Computed values

- CaLuCuS3 in Cmcm, No. 63: HSEsol formation enthalpy -1.9 eV/atom
- Cu4I3Br in P-43m, No. 215: HSE06+D3 calculated band-gap energy 2.5 eV
- CuScCl4 in Cmcm, No. 63: r2SCAN ρ 3.05 g/cm^3, cohesive energy of the solid 3.96 eV/atom
- Ba2(SeO3)(SeO4) in P21/m: r2SCANh volume 16 Å^3/atom
- KFeIr2O8 in P2/c: r2SCAN+U calculated lowest direct bandgap 0.40 eV
- LuHf2B6 in P6/mmm, No. 191: r2SCAN ρ 10.75 g/cm^3, energy above the convex hull of competing phases -16 meV per atom, cohesive energy of the solid 7.01 eV/atom, D(EF) 0.15 per eV per atom
- Ti3FeOs4 in Im-3m, No. 229: r2SCAN G-modulus 133 GPa, Young's modulus E 343 GPa
- CsTl4BrF4 in Cmmm, No. 65: r2SCAN+rVV10 volume 25 Å^3/atom
- La2SnS in R-3m, No. 166: PBE ρ 5.84 g/cm^3, energy above the convex hull of competing phases 105 meV per atom, cohesive energy of the solid 5.06 eV/atom, D(EF) 0.60 per eV per atom
- CsNaNi2F6 in Amm2, No. 38, transition: Néel: r2SCAN+rVV10 fit to orders, Monte Carlo T_N from exchange constants fitted to spin-configuration energies 281 K
- UTa3C2N2 in P-6m2, No. 187: r2SCAN ρ 14.74 g/cm^3, cohesive energy of the solid 7.82 eV/atom, D(EF) 0.152 per eV per atom
- rutile MnF2, double counting: following, kelvin: 600: PBEsol+DMFT at 600 K relative DMFT spectral weight of the magnetic ions at the poorer gap edge (taken as 0 for no gap or a gap set by a wide band) 0.0 %, DMFT lasting moment m averaged over the Mn sites 4.9 Bohr magnetons
- Cu2TiO3 in C2/m: HSE06 calculated band-gap energy 2.6 eV
- LuHf2TaO8 in P2/c, No. 13: r2SCAN formation enthalpy -3.6 eV/atom
- LiBO2 in Pna21, No. 33: r2SCAN formation enthalpy -2.6 eV/atom; vs experimental value: LiBO2 (P21/c): formation enthalpy -1032.2 kJ/mol (298.15 K)
- K7Ni2Cl4F7 in I4/mmm: r2SCAN formation enthalpy -2.5 eV/atom
- ZrPdP in P63/mmc: r2SCAN G-modulus 52 GPa, Young's modulus E 141 GPa
- IrPSe in P213, No. 198: DD-r2SCANH with spin-orbit coupling calculated band-gap energy 2.0 eV
- Ca2SiB2O7 in P-421m: evGW0 from r2SCAN minimum direct band gap (evGW0) 9.60 eV
- PtF2 in Pbca: r2SCAN volume 13 Å^3/atom
- BaTcBr6 in R-3m: r2SCAN+rVV10 highest magnetic moment on any atom 2.15 Bohr magnetons, Js 0.00 T, energy advantage of parallel spin alignment over the best alternative arrangement -15 meV per magnetic atom
- CrSeCl in R3m, No. 160: r2SCAN ρ 4.19 g/cm^3, energy above the convex hull of competing phases 11 meV per atom, cohesive energy of the solid 3.59 eV/atom
- Li2RhGa in Fm-3m, No. 225: r2SCAN volume 12 Å^3/atom; vs experimental value: Li2RhGa (F-43m): volume 13.72 Å³/atom (diffraction)
- OsBe3 in Pmmn, No. 59, spin-restricted: PBE ρ 9.62 g/cm^3, cohesive energy of the solid 5.20 eV/atom, D(EF) 0.05 per eV per atom
- Ti2V2Mo5C9 in P-6m2: HSE06 calculated band-gap energy 0.0 eV
- TlP6Cl in Pc: LDA ρ 4.18 g/cm^3
- CsSrI3 in Cmcm: a fit to the RPA's screening (on r2SCAN's bands) inverse screening radius 1.15 Å⁻¹
- ScMoF6 in Fm-3m, No. 225: r2SCAN volume 17 Å^3/atom
- Ba3MnSbF5 in P4/nmm: r2SCAN+U highest magnetic moment on any atom 4.40 Bohr magnetons, Js 0.00 T, energy advantage of parallel spin alignment over the best alternative arrangement -227 meV per magnetic atom
- CsTmZnTe3 in Cmcm: r2SCAN+rVV10 volume 35 Å^3/atom; vs experimental value: volume 34.86 Å³/atom (153 K, diffraction)
- Na4Cu4Se3S in P-6m2, No. 187: r2SCAN formation enthalpy -0.7 eV/atom
- Mo: PBE incompressibility 262 GPa; vs experimental value: bulk modulus 261 GPa (fiber)